formula & symmetry & system & theory & remark & result & measured \\
\hline
GeOSe & No. 198 & on the lattice of ZrOSe & PBEsol & without LO-TO splitting & top optical phonon 342 cm⁻¹ & - \\
BN & No. 42 & - & LDA & - & volume 8.8 Å³ per atom & BN (F-43m): volume = 5.91 Å³/atom (diffraction) \\
LaRu4P12 & Im-3 & -1.5% biaxial strain in the (001) plane & PBE & - & calculated band gap 0.00 eV & unstrained LaRu4P12 (filled skutterudite, Im-3): band gap = 0 eV (a metal, no gap) \\
PtGe & No. 194 & - & PBEsol & - & density of states within about 0.2 eV of the Fermi level 0.437 states/eV per atom; mean Fermi velocity 7.840 10⁵ m/s; energy relative to the Pnma structure 48.77 meV/atom & - \\
Zr3SiO8 & P2/m & on the lattice of Sn3SiO8 & PBE & - & calculated band gap 2.69 eV & - \\
hcp Sc & P63/mmc & - & r2SCAN & - & bulk modulus 56 GPa & bulk modulus = 56.7 GPa (298 K) \\
hexagonal NiSb & - & - & r2SCAN & doubtful: it includes the strain energy of another functional's geometry & energy of formation -0.27 eV per atom & formation enthalpy = -0.342 eV/atom (hexagonal, 298 K) \\
ZrSiC$_{2}$ & No. 186 & - & PBEsol & - & mean electron mass 0.45 electron masses & - \\